Calculated properties

With r²SCAN, we obtain for La3SnO (Pm-3m) an e-ph coupling constant of 0.771 and an electronic mean free path ℓ at 300 K of 2.743 nm.
With r²SCAN, we obtain for α-Mg2C3 ([001], [010] shear strain component = +6.75%) a calculated Eg^dir of 2.995 eV.
With rVV10, we obtain for Ca2PbI6 (No. 12) a heat of formation of -1.66 eV per atom.
With LDA, we obtain for Li2Pb2Se3 (No. 12) an atomic volume of 23.4 Å3/atom.
Calculations on ordered Mg0.5Cd0.25Zn0.25O (No. 115) (uniaxial [001] strain of +0.5%) with r²SCAN yield an a of 3.300 angstrom, a lattice parameter c of 9.419 angstrom, a D_calc of 4.702 g cm⁻³, a mean distance to the closest neighbouring atom of 2.002 angstrom, a shortest center-to-vertex distance in the O coordination polyhedron of 1.974 angstrom and a longest O–neighbour distance in the first coordination sphere of 2.188 angstrom.
With MVS, we obtain for ordered Mg0.75Zn0.25O (No. 12) (1.5 GPa) a calculated energy band gap of 4.49 eV.
With PET-MAD-S 1.6 (machine-learned potential), we obtain for YCuZnAl2 (I4mm) a heat of formation of -0.49 eV per atom.
With LDA, we obtain for Ba2HgO2Br2 (No. 12) (+2.4% [001] uniaxial strain, lateral dimensions fixed) a calculated energy band gap of 3.22 eV.
With r²SCAN, we obtain for Ca2CuNiGe2 (No. 115) a near-Fermi-level density of states (DOS, window half-width ≈ 0.2 eV) of 0.549 states/eV per atom, a direction-averaged Drude plasma frequency of 4.133 eV, an in-plane Drude plasma frequency of 4.846 eV, an unscreened plasma frequency along c of 2.065 eV, a ⟨ρλ⟩ (orientational average) of 14.52 10⁻¹⁶ Ω m² and a basal-plane ρλ of 10.63 10⁻¹⁶ Ω m².
Calculations on PdSn (P213) with HSE06 yield a near-Fermi-level density of states (DOS, window half-width ≈ 0.2 eV) of 0.205 states/eV per atom.
With HSE06, we obtain for Ir3In (No. 139) a calculated energy band gap of 0.00 eV.
Calculations on RbAgSe (No. 194) with PBEsol (remark: without LO-TO splitting) yield a highest-frequency Γ mode without LO–TO splitting of 154 cm^-1.
With WC, we obtain for Cu2In (No. 63) (under biaxial strain of +0.5% in the (001) plane) a near-Fermi-level density of states (DOS, window half-width ≈ 0.2 eV) of 0.282 states/eV per atom.
Calculations on BaCd2AuZn (No. 107) (using the BaMg2AuZn cell parameters) with PBEsol yield a calculated energy band gap of 0.00 eV.
Calculations on ZnAlPS (No. 160) with PET-OMat-S (machine-learned potential) yield a lowest optical phonon frequency at Γ (imaginary shown as negative) of 88.32 cm^-1.
With rev-vdW-DF2, we obtain for Cu2GaBS4 (I-4) (+1.5% uniaxial strain along [100]) an atomic volume of 16.5 Å3/atom.
Calculations on ordered MgSnSe1.5Te0.5 (No. 8) with PBEsol yield a calculated energy band gap of 0.29 eV.
With HSE06, we obtain for LaYGaAl (Amm2) a bulk modulus B of 56 GPa.
Experimentally, AuIn2 (Fm-3m) has a volume of 22.91 Å³/atom (diffraction). Calculations on blue gold (AuIn2) with rSCAN yield an atomic volume of 23.6 Å3/atom.
With PBEsol, we obtain for Mn2Co3Al (Cmmm) (+2.25% biaxial strain in the (100) plane) a net magnetic moment μ of 1.34 Bohr magnetons per atom.
Calculations on LaLu4AgS8 (R3m) with r²SCAN yield a conduction-band effective mass of 0.54 m_e.
With r2SCAN+D3(BJ), we obtain for MgCdZn2Te2S2 (P2) a hole eff. mass (directional harmonic avg.) of 0.352 m_e and a largest normal-mode wavenumber at the simulation cell's Brillouin-zone center of 328.1 cm^-1.
Calculations on Zr2Zn3In (No. 25) with HSE12s yield a near-Fermi-level density of states (DOS, window half-width ≈ 0.2 eV) of 0.398 states/eV per atom.
With LDA, we obtain for ordered LiNi2As1.5P0.5 (No. 38) (remark: doubtful: it includes the strain energy of another functional's geometry) a heat of formation of -0.47 eV per atom.